DFT results

Ti2LaCsTe6 (P-6m2) / GGA-PBE / mean density of states in a window of roughly ±0.2 eV centred on EF: 0.520 states/eV per atom
NiPtPdMn (Pmmm) / GGA-PBE / unit cell dimension a: 3.709 angstrom / length of lattice vector b: 3.856 angstrom / cell length c: 3.888 angstrom / crystal density: 12.40 g/cm3 / mean nearest-neighbour distance: 2.675 angstrom / smallest first-neighbour distance of platinum: 2.675 angstrom
MgTe (P63mc) / MACE-MPA-0+D3(BJ) (machine-learned potential) / V/N: 32.9 Å3/atom
MoWCo4 (P-6m2) / r²SCAN / V/N: 11.7 Å3/atom
Hf2LaNaO6 (P4/mmm) / LDA (VWN) (remark: doubtful) / mh* (harmonic average over directions): 1.681 m₀
ScLaMgO4 (I4mm), at the lattice parameters of MgLaLuO4 / SCAN / theoretical direct gap Eg,dir: 3.272 eV
AlGa2ScN4 (P3m1) / PET-OMAD-S (machine-learned potential) / elastic stiffness coefficient c44: 64.16 GPa / polycrystalline Poisson's ratio ν (Hill average): 0.303 / isotropic aggregate VP: 7.679 km/s / aggregate shear-wave velocity VS: 4.085 km/s / Debye temperature ΘD from the average sound velocity: 596.3 K
GaInSc2O6 (P-3m1), under biaxial strain of +2% in the (0001) plane / r²SCAN / theoretical E_gap: 2.42 eV
CuZr (Pm-3m) / MS2 / mean density of states in a window of roughly ±0.2 eV centred on EF: 1.375 states/eV per atom
ordered Si2.5Ge0.5N4 (Pm) / r²SCAN (remark: doubtful: it includes the strain energy of another functional's geometry) / heat of formation: -1.12 eV atom⁻¹
NbVInO6 (P42nm) / PBE+U / V/N: 11.9 Å3/atom
cristobalite-type BPO4 (I-4) / GGA-PBEsol / V/N: 10.7 Å3/atom; vs experiment: volume 10.38 Å³/atom (diffraction)